First-principles data

According to HSE06@PBE, a (010) slab of ordered Ga0.4Al0.6P (space group #8) (7.7 Å film) has an ionization energy of 6.09 eV.

According to PBE+D3, a (11-20) slab of CdZn2Te3 (space group #156) (8.7 Å film) has an ionization energy of 5.14 eV.

According to PW91, a (11-20) slab of ordered Cd0.5Zn0.5S (space group #160) (7.9 Å film) has an ionization energy of 6.02 eV.

At the LDA level, a 2D sheet of BiSbTe3 (space group #10) (1 layer) shows an ionization energy of 5.17 eV.

At the LAK level, a 2D sheet of α-germanium monoselenide (4 layers) shows an ionization energy of 4.67 eV. Experiment gives GeSe (orthorhombic layered, Pnma) an ionisation energy of 5.48 eV (XPS).

According to PBE, a 2D sheet of ordered In0.5Al0.5Se0.5Te0.5 (remark: doubtful) has an ionization energy of 4.97 eV.

At the PBE level, a sheet of HfSe2 (under -0.8% of biaxial strain in its plane) shows an ionization energy of 5.34 eV.

According to r2SCAN+rVV10, a sheet of Tl2O (space group R-3m) (1 layer) has an ionization energy of 5.05 eV.

According to PBE, a (001) slab of argutite (germania) (5.8 Å film) has an ionization energy of 8.06 eV.

At the PBEsol level, the (11-20) surface of Li2HfF6 (space group P-31m) (10.1 Å film) shows an ionization energy of 7.60 eV.

According to PBE, a (11-20) slab of rhombohedral germanium monotelluride (8.3 Å film) has an ionization energy of 4.49 eV.

According to PBE+D3(BJ), a 2D sheet of ordered InSe0.75S0.25 (space group #12) (1 layer) (remark: doubtful) has an ionization energy of 6.05 eV.

At the HSE06@PBE level, a 2D sheet of ordered SnS0.5Se1.5 (space group #6) (1 layer) (remark: doubtful) shows an ionization energy of 6.58 eV.

At the PBE level, a 2D sheet of ordered MoSe0.5S1.5 shows an ionization energy of 5.76 eV.

According to PBEsol, a (10-10) slab of lanthanum yttrium oxide (space group #155) (5.2 Å film) has an ionization energy of 4.11 eV.

At the PBE+U level, a 2D sheet of GeCrTe3 shows an ionization energy of 4.83 eV.